{"compound": "monoclinic Mg8Ir2Cu", "space_group": "C2/m", "method": "r2SCAN meta-GGA", "states at Fermi level with spin-orbit coupling [per eV per atom]": 0.35, "cohesive energy with spin-orbit coupling [eV/atom]": 2.97}
{"compound": "orthorhombic Ag4Cu3F10", "space_group": "Immm", "method": "r²SCAN+U", "net magnetic moment [μB/atom]": 0.00}
{"compound": "monoclinic KMo2S4", "space_group": "P2", "method": "r²SCAN shifted to the HSE06 gap", "refractive index at 589 nm (along c)": 2.67, "refractive index at 589 nm (along a)": 3.13, "refractive index at 589 nm (along b)": 3.38}
{"compound": "cubic BaLaFeTiO6", "space_group": "F-43m", "method": "r²SCAN+U", "net magnetic moment [μB/atom]": 0.00}
{"compound": "rhombohedral MgZr4C3", "space_group": "R-3m", "method": "r2SCAN meta-GGA", "interband ε2 (0.5 eV)": 34, "interband ε2 (0.75 eV)": 31, "interband ε2 (1 eV)": 34, "interband ε2 (1.25 eV)": 22, "interband ε2 (1.5 eV)": 20, "interband ε2 (2 eV)": 17}
{"compound": "hexagonal Sc10In3Sb3", "space_group": "P-62m", "method": "r2SCAN meta-GGA", "field gradient Vzz (In) [×10²¹ V/m²]": 11.2, "field gradient's asymmetry (In)": 0.28, "quadrupole coupling size (In) [MHz]": 209, "highest NQR line (In) [MHz]": 34.7, "field gradient Vzz (Sb) [×10²¹ V/m²]": 9.77, "field gradient's asymmetry (Sb)": 0.02}
{"compound": "hexagonal TaNbCAs", "space_group": "P-6m2", "method": "r2SCAN meta-GGA", "electrons per atom (filled shells, Ta 5d)": 3.9, "band centre from the Fermi level (filled shells, Ta 5d) [eV]": -4.16, "electrons per atom (filled shells, Nb 4d)": 4.1, "band centre from the Fermi level (filled shells, Nb 4d) [eV]": -3.82, "electrons per atom (filled shells, C 2p)": 3.3, "band centre from the Fermi level (filled shells, C 2p) [eV]": -5.04}
{"compound": "orthorhombic Sr6Ga2Bi", "space_group": "Immm", "method": "r2SCAN meta-GGA", "net spin moment (with spin-orbit coupling) [μB per formula unit]": 0.93}
{"compound": "Zr2RhIrAs2", "space_group": "Pm", "method": "r2SCAN meta-GGA", "elastic constant (C11) [GPa]": 258, "elastic constant (C12) [GPa]": 121, "elastic constant (C13) [GPa]": 114, "elastic constant (C22) [GPa]": 258, "elastic constant (C23) [GPa]": 114, "elastic constant (C33) [GPa]": 265}
{"compound": "orthorhombic Sr2ScGaTe5", "space_group": "Cmc21", "method": "r²SCAN+rVV10", "elastic constant (C11) [GPa]": 82.5, "elastic constant (C12) [GPa]": 18.9, "elastic constant (C13) [GPa]": 26.3, "elastic constant (C22) [GPa]": 52.0, "elastic constant (C23) [GPa]": 28.0, "elastic constant (C33) [GPa]": 54.1}
{"compound": "Bi2S3", "space_group": "R-3m", "method": "r²SCAN+rVV10", "gap slope with pressure [meV/GPa]": -141, "calculated gap slope with log volume [eV]": 4.38, "calculated least direct gap slope with log volume [eV]": 4.38, "hydrostatic bulk modulus [GPa]": 31.1, "experimental value": "Bi2S3 (Pnma): bulk modulus = 36.6 GPa (pressure-volume equation of state)"}
{"compound": "tetragonal HfZr2Ga9", "space_group": "P4/mmm", "method": "r2SCAN meta-GGA", "reflectance (450 nm) [%]": 61, "reflectance (550 nm) [%]": 55, "reflectance (633 nm) [%]": 61, "reflectance (650 nm) [%]": 63}